First-principles data

## In5P2As2Sb [Cm]
r²SCAN results
calculated band gap Eg: 0.16 eV

## In3GaSbAs3 [Amm2], ε_biax = +3.6% in the (100) plane
AM05 results
calculated band gap Eg: 0.00 eV

## B19 MoIr, [001] axis strained uniaxially by -2%
HSE06 results
calculated band gap Eg: 0.00 eV
lab value: unstrained MoIr (Pmma): band gap 0 eV (a metal, no gap)

## Sn2F3Br [Cmcm]
DD-PBE0 results
calculated band gap Eg: 4.15 eV

## AuCu2Zn [I-4m2]
HISS results
calculated band gap Eg: 0.00 eV

## MoPd3 [R-3m]
LDA results
calculated band gap Eg: 0.00 eV

## ordered Si0.5Ge0.25Sn0.25 [P3m1]
HISS+SOC results
remark: doubtful
calculated band gap Eg: 0.20 eV

## Li3As [P63/mmc]
RS-DDH results
calculated band gap Eg: 1.27 eV

## MoPt2-type VPt2 [Immm], -1% biaxial strain in the (001) plane
r²SCAN results
calculated band gap Eg: 0.00 eV

## Na2Li4PSb [Pmm2]
r²SCAN results
calculated band gap Eg: 0.95 eV

## M'-LuTaO4 [P2/c], constrained to the InTaO4 lattice
r²SCAN results
calculated band gap Eg: 4.79 eV

## Ti6SeO5 [P-62m]
PBEsol results
calculated band gap Eg: 0.00 eV

## Zn5S4Te [R3m]
HISS+SOC results
calculated band gap Eg: 1.22 eV

## ordered Rb0.5Na0.5H [Amm2]
r²SCAN+D4 results
calculated band gap Eg: 2.68 eV

## Mg2Cd3SeTe4 [R3m], ε_biax = +0.8% in the (10-10) plane
vdW-DF2 results
calculated band gap Eg: 0.51 eV

## hexagonal BaBr2 [P-62m]
QSGW results
calculated band gap Eg: 6.63 eV

## ZrNbGe2Sb2 [P4mm]
rSCAN results
calculated band gap Eg: 0.00 eV

## Rb4H2O2BrCl [Pm]
vdW-DF-C09 results
calculated band gap Eg: 3.59 eV

## HfO2 [Pca21], (001) in-plane biaxial strain of -3%, no out-of-plane cell relaxation
HSE06 results
calculated band gap Eg: 6.14 eV
lab value: unstrained HfO2 (monoclinic, P21/c): band gap 5.7 eV

## VGeAs [I4mm]
r²SCAN results
calculated band gap Eg: 0.00 eV

## Pd3MgO6 [Cmmm]
HISS results
calculated band gap Eg: 1.86 eV

## ruarsite (RuAsS) [P21/c]
B1WC results
calculated band gap Eg: 1.71 eV
lab value: optical gap 1.2 eV (arsenopyrite type, 298 K, approximate, diffuse reflectance)

## BaO [P63/mmc], initially wurtzite
mBJ results
calculated band gap Eg: 4.00 eV
lab value: BaO (Fm-3m): band gap 3.95 eV

## ordered AlAs0.5Sb0.5 [Pmn21], constrained to the Ga2AsSb lattice
HSE06 results
calculated band gap Eg: 1.42 eV

## SrCaAl2Si2O8F2 [C2], ε_biax = -2.25% in the (010) plane
PBE0 results
calculated band gap Eg: 8.10 eV

## Ba2ZnF6 [P-3m1]
N12 results
calculated band gap Eg: 6.48 eV

## 10H-SiC [P3m1], +0.5% uniaxial strain along [0001]
GLLB-SC results
calculated band gap Eg: 3.33 eV
lab value: unstrained SiC (α (hexagonal), P63mc): band gap 3.1 eV

## Sc2CuGa3 [P3m1]
HSE06 results
calculated band gap Eg: 0.00 eV

## HfTi2FeOs2Al6 [Imm2]
HISS results
calculated band gap Eg: 0.75 eV

## MgSc2HfO6 [R-3]
DD-RSH-CAM results
calculated band gap Eg: 8.03 eV

## NaFeO6I [P312]
GW (G0W0 from r²SCAN) results
calculated band gap Eg: 1.91 eV

## Sn3NO4F3 [R3], at 10 GPa
vdW-DF3-opt2 results
calculated band gap Eg: 0.93 eV